Simulation summary

- δ-cesium tin triiodide: optB86b-vdW average volume per atom 43.3 Å³ per atom [experiment: volume = 43.59 Å³/atom (300 K, diffraction)]
- CdI2-type manganese iodide: RPBE average volume per atom 45.0 Å³ per atom
- rhombohedral silver tantalate (R3c, No. 161): GGA-PBEsol average volume per atom 11.9 Å³ per atom [experiment: volume = 12.10 Å³/atom (diffraction)]
- Ni<sub>5</sub>Pr (P6/mmm, No. 191): r2SCAN meta-GGA average volume per atom 13.8 Å³ per atom [experiment: volume = 14.12 Å³/atom (diffraction)]
- luberoite (Pt<sub>5</sub>Se<sub>4</sub>): revTPSS average volume per atom 18.5 Å³ per atom [experiment: volume = 18.35 Å³/atom (diffraction)]
- Na<sub>6</sub>Si<sub>3</sub>OS<sub>8</sub> (P2<sub>1</sub>/c, No. 14): MS2 average volume per atom 21.8 Å³ per atom
- CoSc<sub>2</sub> (I4/mcm, No. 140): RPBE average volume per atom 19.2 Å³ per atom [experiment: volume = 19.04 Å³/atom (diffraction)]
- K4Nb6O17 (Pna21): RPBE average volume per atom 16.8 Å³ per atom [experiment: volume = 15.55 Å³/atom (diffraction)]